First-principles data

Task: estimate the MACE-MPA-0 (machine-learned potential) result for BaSrScFeO6 (No. 216).
Answer: polycrystalline longitudinal elastic wave velocity v_l 6.160 km s⁻¹, speed of sound (shear waves, polycrystal) 3.435 km s⁻¹ and Θ_D (elastic) 480.9 K

Task: estimate the DFT (PBEsol) result for Ru2Ir3Co intermetallic (No. 38) (uniaxial strain ∥ [100]: +2%).
Answer: distance from Ir to its farthest first-shell neighbor 2.739 Å and average transverse strain -0.479 %

Task: estimate the mTASK result for calcium tetraborate (CaB4O7) (No. 63) (ε_biax = +3.6% in the (001) plane, all other strains zero).
Answer: calculated band gap E_g 8.97 eV

Q: What does DFT (r2SCAN) give for La2Pt intermetallic (No. 62)?
A: The formation energy is -0.92 eV/atom.

Task: estimate the rVV10 result for C12H12S4 (No. 14) (P = 3 GPa) (remark: without LO-TO splitting).
Answer: highest phonon wavenumber at q = 0 (without LO–TO splitting) 3048 1/cm

Q: What does HSE03 give for beta-WB (Cmcm) (+1.2% biaxial strain in the (001) plane)?
A: The calculated band gap E_g is 0.00 eV.
In the lab, unstrained WB (Cmcm) shows a band gap of 0 eV (a metal, no gap).

Task: estimate the hybrid DFT (HSE06) result for Na2InBiI6 (sodium indium bismuth iodide) (No. 146) (ε_biax = +1% in the (0001) plane, all other strains zero).
Answer: calculated minimum direct band gap 2.327 eV, hole conductivity effective mass (directional harmonic mean) 0.463 m_e, strain energy E_s 0.598 meV/atom and average in-plane stress (tensile positive) 0.262 GPa

Task: estimate the DFT (PBEsol) result for AgTlTe2 (I-42d).
Answer: C44 17.70 GPa, VRH Poisson's ratio 0.362, polycrystalline longitudinal elastic wave velocity v_l 2.883 km s⁻¹, speed of sound (shear waves, polycrystal) 1.342 km s⁻¹ and Θ_D (elastic) 138.7 K

Task: estimate the DFT (r2SCAN) result for CaZrSeO6 (No. 149) (+0.8% equibiaxial strain in (11-20)) (remark: doubtful).
Answer: hole conductivity effective mass (directional harmonic mean) 5.643 m_e

Task: estimate the DFT (r2SCAN) result for Sc2Ni2Zn intermetallic (No. 71) (P = 4 GPa).
Answer: electronic DOS in a window of about ±0.2 eV centered on the Fermi energy 0.581 states/eV per atom

Q: What does RPA@r2SCAN give for LiScRhPt intermetallic (No. 216)?
A: The formation energy is -0.79 eV/atom.

Task: estimate the DD-r2SCANH result for C17H10FN3O2 (No. 2) (P = 4.5 GPa).
Answer: calculated minimum direct band gap 3.790 eV

Task: estimate the r2SCAN+SOC result for CrPt2Al intermetallic (No. 123).
Answer: electronic DOS in a window of about ±0.4 eV centered on the Fermi energy 0.329 states/eV per atom, highest spin magnetic moment among all atomic sites 3.581 μ_B and largest single-atom μ_orb (magnitude) 0.046 μ_B

Q: What does DFT (PBEsol) give for Zr3Ni4 (I4/mmm)?
A: The cell volume per atom is 15.1 Å³ per atom.

Task: estimate the GFN1-xTB (tight binding) result for SnGe2C4Si (I-4).
Answer: cell volume per atom 12.2 Å³ per atom

Q: What does HISS give for Fe6PtPdNi2 intermetallic (No. 99) (-3% equibiaxial strain in (001))?
A: The highest spin magnetic moment among all atomic sites is 3.346 μ_B.